Task: estimate the DFT-PBE result for rhombohedral scandium fluoride (R-3c).
Answer: total (electronic + ionic) dielectric constant 8

Q: What does DFT-r2SCAN give for GaI3O9 (P63)?
A: The min. optical phonon freq. at Γ (imag. as negative) is 70.05 1/cm, the ⟨ε∞⟩ is 3.837, the n∞ (orientational average) is 1.959 and the birefringence Δn (ne − no) is -0.102.

Q: What does PET-OMat-S (machine-learned potential) give for Cr3MnGaIn (P4mm)?
A: The C44 is 93.18 GPa.

Task: estimate the DFT-PBE result for Mn3Ir2Al3 (P-6m2) (-2% uniaxial deformation along [0001]).
Answer: N(E) within ~0.2 eV of EF 0.563 states/eV per atom, spin polarization near the Fermi level -25.30 %, maximum local spin moment 3.219 μB, ΔE vs. the undeformed cell 4.987 meV per atom and uniaxial normal stress (compression negative) -5.931 GPa

Task: estimate the PET-OMat-S (machine-learned potential) result for MnFe2 (P-3m1) (-1.5% biaxial strain parallel to (0001)).
Answer: ΔE vs. the undeformed cell 1.252 meV per atom and mean in-plane stress σ∥ (positive = tensile) -0.682 GPa

Task: estimate the DFT-PBEsol result for ZrMoSe5 (Pm) (under 2.5 GPa) (remark: doubtful: the cells may differ in a second way, such as a distortion that only some of them made, so their differences needn't come from the stated change).
Answer: N(E) within ~0.4 eV of EF 0.473 states/eV per atom

Task: estimate the DFT-r2SCAN result for Al4ZrC4 (P-3m1).
Answer: N(E) within ~0.4 eV of EF 0.104 states/eV per atom

Task: estimate the PET-OMAD-S (machine-learned potential) result for polar orthorhombic zirconia (-1% biaxial strain parallel to (001)).
Answer: ΔE vs. the undeformed cell 3.138 meV per atom and mean in-plane stress σ∥ (positive = tensile) -4.554 GPa

Task: estimate the r²SCANh result for ordered Sc0.875In0.125N (P2/m).
Answer: calculated energy gap 1.4 eV

Q: What does PET-MAD-S 1.6 (machine-learned potential) give for TiMoN2 (Pmm2)?
A: The mean atomic volume is 10 Å³/atom.

Task: estimate the PBE+U result for CsCoTe2O8 (C2/m).
Answer: enthalpy of formation -1.4 eV per atom

Task: estimate the PBEsol+D3(BJ) result for AlB5N6 (P-62m) (+3% uniaxial deformation along [1-100]).
Answer: calculated minimum direct band gap 3.680 eV

Task: estimate the PET-OMat-S (machine-learned potential) result for SnSi5 (I-4m2) (remark: without LO-TO splitting).
Answer: ω_max(Γ) 470 1/cm

Q: What does DFT-PBEsol give for TaNi3GeSi3 (Pm)?
A: The mean atomic volume is 13 Å³/atom.

Task: estimate the DFT (LDA) result for Ti3W3Al2C4 (P-3m1).
Answer: N(E) within ~0.4 eV of EF 0.362 states/eV per atom

Q: What does DFT-PBEsol give for RbCuO (I4/mmm)?
A: The mean atomic volume is 21 Å³/atom.
Experimentally, it has a volume of 22.04 Å³/atom (diffraction).